Calculated properties

When lanthanum trifluoride (P6<sub>3</sub>/m, No. 176) is calculated with PBE, the cell volume per atom is 16.8 Å^3/atom. When LaF3 (P-3c1) is measured, the volume is 13.69 Å³/atom (diffraction). We ran LDA on AlO<sub>6</sub>Pb<sub>2</sub>Ta (P4/mmm, No. 123) (remark: doubtful) and found that its electron band mass is 0.41 m₀. We ran PBEsol on GeMg<sub>2</sub>N<sub>4</sub>Si (I-4, No. 82) (at 5 GPa) (remark: without LO-TO splitting) and found that its top zone-centre optical mode is 831 cm^-1. When Se (Pmc21) (at 1.5 GPa) is calculated with LDA (remark: doubtful: it includes the strain energy of another functional's geometry), the enthalpy relative to the P3121 phase is 63.20 meV atom⁻¹. We ran PBEsol on O<sub>6</sub>PbRuSrZr (I-4, No. 82) and found that its magnetization M is 0.20 μ_B/atom. We ran LDA on B<sub>2</sub>CoPt (I-4m2, No. 119) and found that its density of electronic states g(E) within roughly 0.2 eV on either side of the Fermi level is 0.275 states/eV per atom. When CO<sub>6</sub>Si<sub>2</sub> (C222, No. 21) is calculated with PBE (remark: doubtful), the hole effective mass m<sub>h</sub>* harmonically averaged over directions is 2.479 m₀. We ran HSE06 on As<sub>2</sub>O<sub>8</sub>Pb<sub>3</sub> (C2, No. 5) and found that its calculated bandgap is 4.72 eV.